DFT results

When the lithium tin sulfide LiSnS2 in R-3m, no. 166 is calculated with r2SCAN, the E_form is -0.81 eV atom⁻¹.

We ran r2SCAN on the iron platinum oxide FePtO4 in P2/c, no. 13 and found that its V/N is 10.2 Å³/atom.

When the strontium gold thorium oxide SrAu2ThO4 in C2/m, no. 12 is calculated with a fit to the RPA's screening (on r2SCAN's bands), the range-separation parameter is 1.31 Å⁻¹.

When CuGaSiSe4 in I-4 is calculated with r2SCAN+rVV10, the K0 is 48 GPa.

When Ba10Tb6O15I8 in P2/m, no. 10 is calculated with r2SCAN+rVV10 (remark: 4f moments left out), the net magnetic moment μ is 0.00 Bohr magnetons per atom.

When the hafnium nickel antimonide Hf6NiSb2 in P-62m, no. 189 is calculated with r2SCAN, the shear modulus G is 78 GPa and the Young's modulus is 195 GPa.

When the americium molybdenum silicide Am2Mo3Si4 in P21/c, no. 14 is calculated with r2SCAN, the ρ is 9.60 g/cm3, the energy relative to competing phases is 5 meV atom⁻¹, the cohesive energy per atom is 4.96 eV atom⁻¹ and the total density of states (TDOS) at EF is 0.49 per eV per atom.

When the lithium copper oxide LiCuO in P42/ncm, no. 138 is calculated with r2SCAN+rVV10, the E_form is -1.26 eV atom⁻¹. As measured, LiCuO (I4/mmm) has a formation enthalpy of -391.9 kJ/mol (powder, 298 K, oxide melt drop solution calorimetry).